DFT results

Task: estimate the HSE06 result for BaGa2B2O7 in Cmcm.
Answer: formation energy -2.50 eV per atom

Q: What does SevenNet-0 (machine-learned potential) give for Cs2PuO2Br4 in C2/m?
A: The formation energy is -1.99 eV per atom.

Task: estimate the vdW-DF result for In6AsSb5 in Pmm2 (remark: doubtful: it includes the strain energy of another functional's geometry).
Answer: formation energy -0.12 eV per atom

Q: What does HSE06 give for NbSbO5 in P4/nmm?
A: The formation energy is -1.94 eV per atom.

Task: estimate the MACE-MPA-0 (machine-learned potential) result for CoPtRh3Al3 in P4mm.
Answer: formation energy -0.69 eV per atom

Q: What does SevenNet-l3i5 (machine-learned potential) give for Ti6W5Rh in Immm?
A: The formation energy is -0.27 eV per atom.

Task: estimate the r2SCAN result for SrCrS2 in P4/nmm.
Answer: formation energy -1.57 eV per atom

Task: estimate the MACE-MPA-0 (machine-learned potential) result for In3Ga3PAs5 in R3.
Answer: formation energy -0.27 eV per atom

Q: What does HSE06 give for EuAuP in I-4m2?
A: The formation energy is -0.90 eV per atom.

Task: estimate the PET-OMat-S (machine-learned potential) result for Mn2Fe4PdNi5 in Pmm2.
Answer: formation energy -0.03 eV per atom

Q: What does PET-OMat-S (machine-learned potential) give for AuPd3 in Cmmm?
A: The formation energy is -0.05 eV per atom.

Task: estimate the vdW-DF result for V2Ru in P-3m1 (remark: doubtful: it includes the strain energy of another functional's geometry).
Answer: formation energy -0.29 eV per atom

Task: estimate the HSE06 result for Na2HF in P4/mmm.
Answer: formation energy -1.52 eV per atom

Task: estimate the PBEsol result for Zr5GaSn2 in I4/mcm.
Answer: formation energy -0.65 eV per atom

Q: What does PBEsol give for HgZn7S6Se2 in P3m1?
A: The formation energy is -0.69 eV per atom.

Task: estimate the LDA result for Pt7Co in Fm-3m (remark: doubtful: it includes the strain energy of another functional's geometry).
Answer: formation energy 0.00 eV per atom

Experiment gives TiTe2 (P-3m1) a formation enthalpy of -50.9 kcal/mol.
Task: estimate the LDA result for titanium ditelluride in P6_3/mmc.
Answer: formation energy -0.60 eV per atom

Task: estimate the PBE+U result for Na2Ni5Ge4O14 in P-1.
Answer: formation energy -1.72 eV per atom

Task: estimate the rev-vdW-DF2 result for NbW2S5Te in Cm.
Answer: formation energy -0.89 eV per atom

Task: estimate the r2SCAN result for Ni6Pd2Sn3Sb in Pmm2 (remark: doubtful: it includes the strain energy of another functional's geometry).
Answer: formation energy -0.12 eV per atom

Q: What does PET-OMat-S (machine-learned potential) give for MgAu5P in P4/mmm?
A: The formation energy is -0.16 eV per atom.

Task: estimate the PBEsol result for Pb2Cd4Se3Te3 in Cm.
Answer: formation energy -0.33 eV per atom

Task: estimate the rMS-RPBEl result for NaAgBaCrV2O8 in P3m1 (remark: doubtful: it includes the strain energy of another functional's geometry).
Answer: formation energy -2.00 eV per atom

Q: What does HSE06 give for LiRuSe3 in R-3 (remark: doubtful: it includes the strain energy of another functional's geometry)?
A: The formation energy is -0.42 eV per atom.

Q: What does PET-MAD-S 1.6 (machine-learned potential) give for Ag2HgPbS2Te2 in C2?
A: The formation energy is -0.16 eV per atom.

Task: estimate the MACE-MPA-0 (machine-learned potential) result for Fe2PtCu2Ni2 in C2/m.
Answer: formation energy -0.05 eV per atom

Q: What does HSE06 give for Ba2Al3InO8 in P3?
A: The formation energy is -2.81 eV per atom.

Task: estimate the r2SCAN result for Cd2BeS2Se in Imm2.
Answer: formation energy -0.86 eV per atom

Q: What does HSE06 give for Mn2MoN in P-6m2 (remark: doubtful: it includes the strain energy of another functional's geometry)?
A: The formation energy is 0.48 eV per atom.

Task: estimate the r2SCAN result for NbPt2Co in P4/mmm.
Answer: formation energy -0.43 eV per atom

Task: estimate the r2SCAN+rVV10 result for Au2Cu3NiBi2 in Amm2.
Answer: formation energy 0.16 eV per atom

Experiment gives LaMnO3 (Pnma) a formation enthalpy of -1425 kJ/mol (298.15 K, experimental standard enthalpy).
Q: What does rev-vdW-DF2 give for cubic lanthanum manganite?
A: The formation energy is -2.84 eV per atom.